Computed values

AgMn4Se8 (space group F-43m), (100) surface | DFT (r2SCAN) | workfunction: 5.51 eV
intermetallic Y2Ni (space group C2/m, No. 12), (10-1)-oriented surface | DFT (r2SCAN) | workfunction: 2.75 eV
hafnium niobium carbide Hf2Nb2C3 (space group R-3m, No. 166), (10-17)-oriented surface | DFT (r2SCAN) | workfunction: 3.99 eV
CaF2-type PtGa2, (110)-oriented surface | DFT (r2SCAN) | workfunction: 4.65 eV
La3As2O (space group Pnma, No. 62), (101)-oriented surface | r2SCAN+rVV10 | workfunction: 3.04 eV
YHf3N4 (space group C2/m), (001) surface | DFT (r2SCAN) | workfunction: 2.68 eV
Ti4Ga5 (space group I4/mmm), (411) surface | DFT (r2SCAN) | workfunction: 4.29 eV
A15 V3Si, (310)-oriented surface | DFT (PBEsol) | workfunction: 4.21 eV; vs observed: V3Si (A15 (beta-tungsten structure), Pm-3n): work function = 4.4 eV ((001) face, previous measurement quoted)
cerium platinum silicide CePtSi2 (space group Cmcm, No. 63), (101)-oriented surface | DFT (r2SCAN) | workfunction: 4.05 eV
lanthanum copper germanide LaCu2Ge2 (space group I4/mmm, No. 139), (112)-oriented surface | DFT (r2SCAN) | workfunction: 4.02 eV
Ba3O2Cl (space group P-3m1), (01-12) surface | DFT (r2SCAN) | workfunction: 2.48 eV
Na3Cd2In9 (space group Immm), (012) surface | r2SCAN+rVV10 | workfunction: 3.83 eV
erbium scandium sulfide Er2Sc3S6 (space group C2/m, No. 12), (10-1)-oriented surface | DFT (r2SCAN) | workfunction: 2.90 eV
intermetallic Ag5Zn4Al (space group P4/mmm, No. 123), (112)-oriented surface | DFT (r2SCAN) | workfunction: 4.33 eV
ordered Hf0.75Zr0.25 (space group P63/mmc, No. 194), (21-30)-oriented surface | DFT (r2SCAN) | workfunction: 3.37 eV
Y3Cu5 (space group Cmcm), (010) surface | DFT (r2SCAN) | workfunction: 2.93 eV
tantalum niobium carbide TaNb4C4 (space group I4/m, No. 87), (310)-oriented surface | r2SCAN+rVV10 | workfunction: 3.80 eV
TlHfTe2 (space group P-3m1), (10-12) surface | r2SCAN+rVV10 | workfunction: 3.80 eV
CoAs2 (space group P21/c), (100) surface, no spin | DFT (r2SCAN) | workfunction: 5.00 eV
Hf3Sn (space group P63/mmc), (0001) surface | DFT (r2SCAN) | workfunction: 4.22 eV
tungsten nickel boride W2NiB2 (space group Immm, No. 71), (112)-oriented surface, no spin | DFT (r2SCAN) | workfunction: 5.01 eV
intermetallic IrAl3 (space group P63/mmc, No. 194), (10-11)-oriented surface | DFT (r2SCAN) | workfunction: 4.25 eV
Heusler Ni2HfAl (space group Fm-3m), (110) surface, no spin | DFT (r2SCAN) | workfunction: 4.10 eV
intermetallic BaMg11Au (space group C2/m, No. 12), (041)-oriented surface | DFT (r2SCAN) | workfunction: 3.54 eV
intermetallic NaTl (space group Cmcm, No. 63), (101)-oriented surface | r2SCAN+rVV10 | workfunction: 3.17 eV
intermetallic Fe3Co7 (space group P4/mmm, No. 123), (110)-oriented surface | DFT (r2SCAN) | workfunction: 4.89 eV
scandium nickel germanide Sc3Ni4Ge4 (space group Immm, No. 71), (121)-oriented surface, no spin | DFT (r2SCAN) | workfunction: 4.24 eV
cerium iridium aluminum silicide CeIrAl4Si2 (space group P4/mmm, No. 123), (101)-oriented surface | DFT (r2SCAN) | workfunction: 3.66 eV
calcium magnesium nickel germanide CaMg2NiGe3 (space group C2/m, No. 12), (20-1)-oriented surface, no spin | DFT (r2SCAN) | workfunction: 3.00 eV
copper tantalum oxide CuTa2O6 (space group P42/mnm, No. 136), (110)-oriented surface | DFT (r2SCAN) | workfunction: 6.18 eV
intermetallic Sc2Ni4Ga3 (space group Cmce, No. 64), (150)-oriented surface, no spin | DFT (r2SCAN) | workfunction: 4.07 eV
niobium gallium carbide Nb4GaC2 (space group P63/mmc, No. 194), (20-21)-oriented surface | DFT (r2SCAN) | workfunction: 4.06 eV